| Formula | Space group | Case | experiment | Theory | Remark | Result |
|---|---|---|---|---|---|---|
| InSbS2 | C2/m | - | - | MS2 | doubtful: it includes the strain energy of another functional's geometry | ΔEf -0.39 eV/atom |
| orthorhombic nickel monosilicide | Pmmn | - | - | OFR2 | - | electronic density of states near the Fermi level (within about 0.2 eV) 0.272 states/eV per atom; avg. Fermi velocity vF 5.871 10⁵ m/s |
| tetragonal InGaAlTe4 | P-4 | ordered P-4 structure with 67% unlike-atom pairs | - | PBEsol | - | volume 33.3 Å³ per atom |
| SmMn2Sn2 | I4/mmm | - | - | r²SCAN | - | electronic density of states near the Fermi level (within about 0.2 eV) 1.102 states/eV per atom; spin polarisation in the vicinity of the Fermi level 68.61 %; largest atomic spin magnetic moment 5.429 μB |
| cubic BaSrAgBi | F-43m | - | - | HSE06 | - | computed band gap 0.26 eV |
| monoclinic Ge2ZrSnO6 | Pm | - | - | HSE06 | - | computed minimum direct band gap 3.933 eV |
| orthorhombic Ca2Rh | Pnma | - | - | PBEsol | - | ΔEf -0.26 eV/atom |
| Cs2KIrO6 | Fm-3m | - | - | SOGGA11-X | - | computed band gap 3.21 eV |
| cubic Cu3AsS4 | P-43m | -2.4% (001) biaxial strain, out-of-plane dimension fixed | - | HSE06 | - | electronic density of states near the Fermi level (within about 0.2 eV) 0.083 states/eV per atom |
| tetragonal KBiSe2 | P4/mbm | - | - | PBEsol | - | ΔEf -0.50 eV/atom |
| monoclinic Ti2Ta2Cr2C3 | C2/m | at the lattice parameters of Ti2Ta2Nb2C3 | - | r²SCAN | - | average nearest-neighbor distance 2.094 angstrom; mean distance between the chromium site and the 3 closest atoms 2.064 angstrom |
| SrNbF6 | Fm-3m | - | - | r²SCAN | doubtful: two programs disagree under PBEsol | n(193 nm) 1.727 |
| monoclinic SnBr2I2 | C2/c | under 1.5 GPa pressure | - | HSE06+D3(BJ) | - | computed band gap 2.88 eV |
| HfPo | F-43m | - | - | HISS+SOC | doubtful | avg. Fermi velocity vF 3.025 10⁵ m/s |
| trigonal MnCo3Ga2 | P-3m1 | under 3 GPa pressure | - | PBEsol | - | electronic density of states near the Fermi level (within about 0.4 eV) 0.650 states/eV per atom; spin polarisation in the vicinity of the Fermi level 42.57 %; largest atomic spin magnetic moment 2.667 μB |
| monoclinic Cu8Ag3 | C2/m | - | - | PBEsol | - | ΔEf 0.08 eV/atom |
| rhombohedral Ag2S3 | R-3m | - | - | r2SCAN+D3(BJ) | - | ΔEf 0.09 eV/atom |
| trigonal Co2Ga2Se5 | P-3m1 | - | - | LDA | - | spin polarisation in the vicinity of the Fermi level -17.14 %; largest atomic spin magnetic moment 0.537 μB |
| rhombohedral ordered Mg0.8Zn0.2Se | R3m | - | - | mTASK | - | reciprocal of the direction-averaged inverse hole effective mass 0.609 mₑ |
| monoclinic AgCu4NiBi2 | Pm | - | - | SCAN | - | electronic density of states near the Fermi level (within about 0.2 eV) 0.378 states/eV per atom |
| hexagonal Sr2Ni4Mg3Zn3 | P6/mmm | - | - | PBEsol | - | transverse sound velocity vt of the polycrystalline aggregate 2.585 km/s; ΘD (elastic) 326.9 K |
| Hf2S | P63/mmc | -1.6% uniaxial strain along [1-100] | - | PBEsol | - | computed band gap 0.00 eV |
| hexagonal tantalum digermanide | P6_222 | - | volume 15.79 Å³/atom (diffraction) | HSE06 | - | volume 16.0 Å³ per atom |
| monoclinic HfWO5 | C2/m | ordered Cm structure with 71% unlike-atom pairs | - | r²SCAN | - | computed band gap 2.26 eV |